formula, symmetry, functional, volume [Å³ per atom], experiment
Fe3OsO8, P-3m1, r²SCAN+U, 10.7, -
Cd2Au2I5Br, F222, PBE, 136.3, -
LaNi8, C2/m, r²SCAN, 13.1, -
LiSmAs, P4/nmm, PBE, 20.6, -
monoclinic zinc metasilicate pyroxene, -, r²SCAN, 11.1, volume = 11.05 Å³/atom (diffraction)
BaYCo2O5, P4/mmm, r²SCAN+U, 12.6, volume = 12.61 Å³/atom (diffraction)
K2NbVCl6, P-3m1, r²SCAN+rVV10, 24.6, -
La2NiFeO6, R-3, r²SCAN, 11.6, -
U9C3P2S4, P31m, r²SCAN, 20.1, -
CsAl(OH)4, P4/n, PBE, 13.7, -
CuPS3, P42/mnm, r²SCAN, 21.1, -
UAu2Bi6, R-3m, r²SCAN, 32.3, -
NiPtAs, P-62m, r²SCAN, 14.1, -
Bi2OClF3, P-1, r²SCAN+rVV10, 16.2, -
Co2GeSi2, P3m1, r²SCAN, 12.2, -
NbBeC, P-6m2, r²SCAN, 9.4, -
half-Heusler ScPdSb, F-43m, r²SCAN, 21.2, -
CsNiWCl6, P-6m2, r²SCAN+U+rVV10, 29.6, -
KNa4CuO3, P4mm, r²SCAN, 15.7, -
MnRuF6, P-1, r²SCAN, 12.9, -
Ti5NbO12, C2/m, r²SCAN, 10.7, -
C3S2Cl4, P-1, vdW-DF2, 23.1, -
hexagonal dipraseodymium trioxide, -, r²SCAN, 15.9, Pr2O3 (P321): volume = 15.40 Å³/atom (diffraction)
Li2HgSnSe4, I-42m, r²SCAN+rVV10, 25.7, -
Na2CoOTe, Ima2, r²SCAN, 17.8, -
Na3Ra2BaP3, P6_3/mcm, r²SCAN+rVV10, 29.5, -
BaSrGeO4, Pnma, r²SCAN, 15.7, -
RbLuCdF6, P-3, r²SCAN, 14.7, -
Ti5Ge3, P6_3/mcm, PBE, 16.2, volume = 16.06 Å³/atom (diffraction)
Mn2FeGaN, C2/m, r²SCAN, 12.0, -
wurtzite BeO, P63mc, PBE, 7.0, volume = 6.90 Å³/atom (diffraction)
SmAl3Ge, I4mm, r²SCAN, 19.7, -